sodium strontium tantalum oxide (NaSrTa2O6) (Cmmm), -1% biaxial strain in the (001) plane
functional: LAK
volume: 12.7 Å³/atom

TaVTe8 (P422)
functional: DFT (LDA)
net magnetic moment: 0.00 μB/atom

Ni3Ag2Cu (P3m1)
functional: PET-OMat-S (machine-learned potential)
elastic constant C44: 36.73 GPa
Poisson's ratio (Hill average): 0.351
longitudinal speed of sound in a polycrystal: 4.606 km/s
transverse speed of sound in a polycrystal: 2.205 km/s
elastic Debye temperature: 311.1 K

CCTO (Ti4Cu3CaO12), +1.5% biaxial strain in the (001) plane
functional: DFT-PBEsol
net magnetic moment: 0.15 μB/atom

magnesium zinc oxide (MgZn3O4) (P3m1), -3.6% biaxial strain in the (11-20) plane
functional: rigid-ion Morse (force field)
energy relative to the unstrained cell: 10.63 meV/atom
mean in-plane stress, positive in tension: -3.364 GPa

Al2O3 (R-3), +2% uniaxial strain along [0001], other dimensions held
functional: rigid-ion Morse (force field)
energy relative to the unstrained cell: 3.790 meV/atom
uniaxial stress, positive in tension: 6.935 GPa

intermetallic FeNi2 (I4/mmm)
functional: DFT-PBEsol
formation energy: -0.04 eV/atom

tetragonal LaC2, +1.6% uniaxial strain along [001]
functional: DFT-PBEsol
lattice constant a: 3.882 Å
lattice constant c: 6.633 Å
density: 5.413 g/cm³
mean distance to the nearest neighbour: 1.755 Å
shortest distance from C to its first shell of neighbours: 1.298 Å
longest distance from C to its first shell of neighbours: 1.298 Å
experiment: unstrained LaC2 (CaC2 type, I4/mmm): a = 3.934, c = 6.572 Å (297 K, neutron diffraction), density 5290 kg/m³

indium selenide (In6Se7) (P2_1/m), +2.4% biaxial strain in the (001) plane
functional: DFT-r2SCAN
volume: 27.0 Å³/atom
experiment: unstrained In6Se7 (P21): volume 25.55 Å³/atom (diffraction)

strontium copper nickel arsenide (SrCuNiAs2) (I-4m2)
functional: DFT-PBEsol
formation energy: -0.61 eV/atom

CsCl-type AuMg
functional: SCAN
density of states within about 0.2 eV of the Fermi level: 0.255 states/eV per atom
mean Fermi velocity: 13.73 10⁵ m/s

silver iodide (Ag2I3) (R-3c), at 8 GPa
functional: DFT (LDA)
density of states within about 0.2 eV of the Fermi level: 0.801 states/eV per atom

Ru2Sr3O5Br2 (I4/mmm), +3% biaxial strain in the (001) plane
functional: DFT-PBEsol
volume: 16.7 Å³/atom

Co2ZnO3 (C2/m), spins ferromagnetic
functional: vdW-DF-cx
density of states within about 0.4 eV of the Fermi level: 0.811 states/eV per atom
spin polarisation near the Fermi level: -74.22 %
largest spin moment on one atom: 2.554 μB

gold aluminum chromium sulfide (AuAlCr4S8) (F-43m)
functional: DFT-PBE
net magnetic moment: 0.86 μB/atom

hafnium cobalt germanide (Hf4Co7Ge6) (Im-3m)
functional: DFT (LDA)
calculated band gap: 0.00 eV